DFT results

MgTaIrZn (F-43m) / r2SCAN-L / ΔE$_{f}$: -0.35 eV/atom
rhombohedral germanium telluride / DFT (PBEsol) / volume: 26.2 Å^3/atom [measured: GeTe (Fm-3m): volume = 26.81 Å³/atom (diffraction)]
M'-yttrium tantalate, +3% shear strain between [010] and [100] / sX-LDA / calculated E$_{g}$: 5.36 eV [measured: unstrained YTaO4 (P2/c): band gap = 5.1 eV (powder, absorption edge and luminescence excitation)]
ordered Mg$_{0.5}$Cd$_{0.5}$S (No. 12) / DFT (PBEsol) (remark: doubtful) / c-axis length: 7.488 angstrom
In4PAs3 (Pm) / DFT (r2SCAN) / calculated E$_{g}$^dir: 0.329 eV
Rh$_{4}$CaP$_{3}$ (No. 123) / SOGGA / calculated E$_{g}$: 0.00 eV
Zn$_{2}$PdBaGe (No. 44), at 2 GPa / DFT (r2SCAN) / lattice constant a: 4.460 angstrom / unit-cell edge length b: 4.585 angstrom / c-axis length: 10.15 angstrom / calculated density: 7.154 g cm⁻³ / average nearest-neighbor distance: 2.697 angstrom / average nearest-neighbor distance at the 5-coordinate Ge site: 2.564 angstrom
PdInNiSn2 (P3m1), on the lattice of PdAuNiSn2 / HISS / calculated E$_{g}$: 0.00 eV
FeFrF$_{6}$ (No. 166) / DFT (r2SCAN) / ΔE$_{f}$: -2.38 eV/atom
HfZr2Co3Zn3In3 (Imm2) / DFT (r2SCAN) / volume: 16.0 Å^3/atom
silver aluminum selenide (AgAlSe$_{2}$) (No. 84) / DSH / calculated E$_{g}$: 4.30 eV [measured: AgAlSe2 (chalcopyrite, I-42d): band gap = 2.55 eV]
AgRbS (No. 194) / GW (G0W0@HSE06) / calculated E$_{g}$: 1.59 eV
Pt$_{3}$PdZr$_{4}$Ge$_{4}$ (No. 215) / hybrid DFT (HSE06) / ΔE$_{f}$: -1.14 eV/atom
Nb$_{2}$MoTaTi$_{2}$C$_{6}$ (No. 5), -0.5% biaxial strain in the (001) plane / DFT (r2SCAN) / volume: 10.6 Å^3/atom
TaCo2Ga (Fm-3m), -1.2% biaxial strain in the (001) plane / WC / total magnetic moment per atom: 0.49 Bohr magnetons per atom
AlHg$_{2}$AgTe$_{4}$ (No. 121), at 1.5 GPa / DFT (r2SCAN) / calculated E$_{g}$: 0.61 eV